Q: What does r2SCAN give for orthorhombic Ni2PdRuB2 in Fmm2, No. 42 (-0.8% biaxial strain parallel to (010))?
A: The lattice constant a is 4.455 Å, the lattice constant b is 7.393 Å, the lattice constant c is 7.297 Å, the density is 9.576 g/cm³, the mean distance to the nearest neighbour is 2.196 Å and the shortest distance from Pd to its first shell of neighbours is 2.264 Å.

Q: What does r²SCAN+D3(BJ) give for tetragonal Sb3S3O2 in I4/mmm, No. 139 (-3% biaxial strain parallel to (001))?
A: The lattice constant a is 3.705 Å, the lattice constant c is 42.05 Å, the density is 5.679 g/cm³, the mean distance to the nearest neighbour is 2.307 Å, the shortest distance from Sb to its first shell of neighbours is 2.236 Å and the longest distance from Sb to its first shell of neighbours is 2.643 Å.

Experimentally, unstrained PbWO4 (I41/a) has a = 5.456, c = 11.992 Å (1 K, diffraction). Experimentally, unstrained PbWO4 (scheelite, I41/a) has a density of 8.3 g/cm³ (single crystal).
Q: What does HSE06 give for scheelite-type PbWO4 in I41/a (-0.5% uniaxial strain along [001])?
A: The lattice constant a is 5.512 Å, the lattice constant c is 12.05 Å, the density is 8.256 g/cm³, the mean distance to the nearest neighbour is 1.926 Å, the shortest distance from O to its first shell of neighbours is 1.787 Å and the longest distance from O to its first shell of neighbours is 1.787 Å.

Q: What does r2SCAN give for rhombohedral FeBi2TiO6 in R-3, No. 148?
A: The lattice constant a is 5.734 Å, the lattice constant c is 13.12 Å, the density is 8.238 g/cm³ and the mean distance to the nearest neighbour is 2.071 Å.

Task: estimate the HSE06+D3 result for monoclinic C6Br4O6Ru2 in C2/m, No. 12.
Answer: lattice constant a 10.80 Å, lattice constant b 7.491 Å, lattice constant c 9.443 Å, density 3.135 g/cm³, mean distance to the nearest neighbour 1.537 Å and β of the conventional cell 107.0 °

Task: estimate the PBEsol result for orthorhombic CoAg4 in Ibam, No. 72 (+0.75% [100] uniaxial strain).
Answer: lattice constant a 5.511 Å, lattice constant b 12.42 Å, lattice constant c 4.639 Å, density 10.26 g/cm³, mean distance to the nearest neighbour 2.584 Å and shortest distance from Ag to its first shell of neighbours 2.594 Å

Task: estimate the r²SCAN+D3(BJ) result for monoclinic ReMo2S4Se2 in Cm, No. 8 (+0.75% biaxial strain parallel to (001)).
Answer: lattice constant a 12.68 Å, lattice constant b 3.263 Å, lattice constant c 9.673 Å, density 6.448 g/cm³, mean distance to the nearest neighbour 2.413 Å and shortest distance from Se to its first shell of neighbours 2.524 Å

Q: What does PBEsol give for FeCo6Pt7 in C2/m (+1% biaxial strain in the (001) plane)?
A: The lattice constant a is 8.334 Å, the lattice constant b is 3.799 Å, the lattice constant c is 11.75 Å, the density is 16.03 g/cm³, the mean distance to the nearest neighbour is 2.610 Å and the shortest distance from Co to its first shell of neighbours is 2.607 Å.

Task: estimate the r2SCAN result for cubic Co3Ru5 in Im-3m, No. 229.
Answer: lattice constant a 5.995 Å, density 10.52 g/cm³ and mean distance to the nearest neighbour 2.596 Å

Task: estimate the HSE06 result for trigonal Ta2Li2SeTe3 in P3m1, No. 156.
Answer: lattice constant a 3.659 Å, lattice constant c 14.54 Å, density 8.246 g/cm³, mean distance to the nearest neighbour 2.737 Å, shortest distance from Ta to its first shell of neighbours 2.643 Å and longest distance from Ta to its first shell of neighbours 2.776 Å

Task: estimate the r2SCAN result for Ga6IrTeSe in P-62c.
Answer: lattice constant a 6.991 Å, lattice constant c 8.560 Å, density 7.490 g/cm³ and mean distance to the nearest neighbour 2.640 Å

In experiments on unstrained TaB2 (P6/mmm), the density is 12.38 g/cm³. In experiments on unstrained TaB2 (hexagonal, P6/mmm), a = 3.078 Å.
Task: estimate the r2SCAN result for AlB2-type tantalum diboride in P6/mmm, No. 191 (-0.5% [0001] uniaxial strain).
Answer: lattice constant a 3.098 Å, lattice constant c 3.291 Å, density 12.29 g/cm³, mean distance to the nearest neighbour 2.003 Å, shortest distance from Ta to its first shell of neighbours 2.431 Å and longest distance from Ta to its first shell of neighbours 2.431 Å

Task: estimate the r2SCAN result for MoCu2B4 in Immm.
Answer: lattice constant a 3.041 Å, lattice constant b 3.202 Å, lattice constant c 12.79 Å, density 7.102 g/cm³, mean distance to the nearest neighbour 1.950 Å and shortest distance from Cu to its first shell of neighbours 2.156 Å

Q: What does HSE06+D3 give for monoclinic C7H4BrNS in P2_1, No. 4 (P = 3 GPa)?
A: The lattice constant a is 3.684 Å, the lattice constant b is 9.252 Å, the lattice constant c is 9.005 Å, the density is 2.327 g/cm³, the mean distance to the nearest neighbour is 1.252 Å and the shortest distance from Br to its first shell of neighbours is 1.882 Å.

Q: What does r2SCAN give for monoclinic La2C2As4ClF in Pm, No. 6?
A: The lattice constant a is 6.201 Å, the lattice constant b is 5.021 Å, the lattice constant c is 8.091 Å, the density is 4.334 g/cm³, the mean distance to the nearest neighbour is 2.113 Å and the β of the conventional cell is 93.90 °.

Q: What does r2SCAN give for Sc4In3N7 in I4/mmm?
A: The lattice constant a is 3.235 Å, the lattice constant c is 32.13 Å, the density is 6.147 g/cm³, the mean distance to the nearest neighbour is 2.243 Å, the shortest distance from In to its first shell of neighbours is 2.288 Å and the longest distance from In to its first shell of neighbours is 2.353 Å.

In experiments on C26H20N2O4S4 (C2/c), a = 7.471, b = 7.748, c = 43.819 Å (293 K, X-ray diffraction, on the paper's own axes).
Task: estimate the rVV10 result for monoclinic C26H20N2O4S4 in C2/c, No. 15.
Answer: lattice constant a 7.295 Å, lattice constant b 7.726 Å, lattice constant c 42.58 Å, density 1.532 g/cm³, mean distance to the nearest neighbour 1.223 Å and β of the conventional cell 92.91 °

Q: What does PBEsol give for tetragonal Cu4TiSc in P4/mmm, No. 123?
A: The lattice constant a is 3.189 Å, the lattice constant c is 8.124 Å, the density is 6.972 g/cm³ and the mean distance to the nearest neighbour is 2.596 Å.

Q: What does PBEsol give for tetragonal ordered EuS0.5Te0.5 in P4/mmm, No. 123?
A: The lattice constant a is 4.303 Å, the lattice constant c is 6.098 Å, the density is 6.818 g/cm³, the mean distance to the nearest neighbour is 3.043 Å, the shortest distance from Eu to its first shell of neighbours is 3.043 Å and the longest distance from Eu to its first shell of neighbours is 3.049 Å.

Task: estimate the r2SCAN result for cubic TiZr3O in Pm-3m, No. 221.
Answer: lattice constant a 4.478 Å, density 6.242 g/cm³ and mean distance to the nearest neighbour 2.425 Å

Task: estimate the r2SCAN result for rhombohedral CuPtCo3 in R3m, No. 160 (P = 2.5 GPa).
Answer: lattice constant a 2.587 Å, lattice constant c 31.18 Å, density 12.01 g/cm³, mean distance to the nearest neighbour 2.489 Å, shortest distance from Cu to its first shell of neighbours 2.527 Å and longest distance from Cu to its first shell of neighbours 2.587 Å

Task: estimate the PBE+U result for orthorhombic AuNi2Gd3 in Pnma, No. 62.
Answer: lattice constant a 21.85 Å, lattice constant b 4.322 Å and lattice constant c 5.650 Å

Q: What does r2SCAN give for KReBr6 in R-3?
A: The lattice constant a is 6.984 Å, the lattice constant c is 18.96 Å, the density is 4.382 g/cm³, the mean distance to the nearest neighbour is 2.593 Å, the shortest distance from Br to its first shell of neighbours is 2.484 Å and the longest distance from Br to its first shell of neighbours is 2.484 Å.

Q: What does r2SCAN give for CaFe2C2 in I4/mmm (at 4 GPa)?
A: The lattice constant a is 3.442 Å, the lattice constant c is 9.640 Å, the density is 5.111 g/cm³, the mean distance to the nearest neighbour is 2.099 Å, the shortest distance from Ca to its first shell of neighbours is 2.926 Å and the longest distance from Ca to its first shell of neighbours is 3.442 Å.

Q: What does PBEsol give for monoclinic Ni3Fe5Mn2 in P2/m, No. 10 (remark: doubtful)?
A: The lattice constant a is 4.288 Å, the lattice constant b is 2.452 Å, the lattice constant c is 10.17 Å, the density is 8.885 g/cm³, the mean distance to the nearest neighbour is 2.434 Å and the β of the conventional cell is 98.86 °.

As measured, Mo5Si3 (I4/mcm) at ambient pressure has a density of 8.14 g/cm³ (X-ray). As measured, Mo5Si3 (I4/mcm) at ambient pressure has a = 9.62, c = 4.9 Å (diffraction).
Task: estimate the r2SCAN result for tetragonal pentamolybdenum trisilicide in I4/mcm, No. 140 (P = 4 GPa).
Answer: lattice constant a 9.607 Å, lattice constant c 4.868 Å, density 8.338 g/cm³ and mean distance to the nearest neighbour 2.495 Å

Task: estimate the PBEsol result for AuAg4CuSn4 in Pm (+1% biaxial strain in the (001) plane).
Answer: lattice constant a 5.981 Å, lattice constant b 4.669 Å, lattice constant c 7.501 Å, density 9.312 g/cm³, mean distance to the nearest neighbour 2.767 Å and shortest distance from Au to its first shell of neighbours 2.748 Å

Q: What does r2SCAN give for rhombohedral Ti3Si4C7 in R3m, No. 160 (P = 1.5 GPa)?
A: The lattice constant a is 3.157 Å, the lattice constant c is 55.53 Å, the density is 3.533 g/cm³, the mean distance to the nearest neighbour is 1.923 Å, the shortest distance from Si to its first shell of neighbours is 1.878 Å and the longest distance from Si to its first shell of neighbours is 1.922 Å.

Experiment gives V2Ta (Fd-3m) a = 7.16 Å (diffraction).
Task: estimate the r2SCAN result for C15 V2Ta.
Answer: lattice constant a 7.107 Å, density 10.46 g/cm³ and mean distance to the nearest neighbour 2.657 Å

Task: estimate the r2SCAN result for orthorhombic SnLa3Mg2 in Cmmm, No. 65.
Answer: lattice constant a 5.359 Å, lattice constant b 16.19 Å, lattice constant c 4.305 Å, density 5.192 g/cm³, mean distance to the nearest neighbour 3.395 Å and shortest distance from La to its first shell of neighbours 3.376 Å

Task: estimate the r2SCAN result for orthorhombic CSi4 in Imm2, No. 44.
Answer: lattice constant a 3.499 Å, lattice constant b 17.63 Å, lattice constant c 5.044 Å, density 2.655 g/cm³, mean distance to the nearest neighbour 2.051 Å and shortest distance from C to its first shell of neighbours 1.911 Å

Task: estimate the r²SCAN+D3(BJ) result for orthorhombic copper dioxide in Cmcm, No. 63.
Answer: lattice constant a 2.946 Å, lattice constant b 9.835 Å, lattice constant c 3.758 Å, density 5.829 g/cm³, mean distance to the nearest neighbour 1.943 Å and shortest distance from Cu to another atom 1.940 Å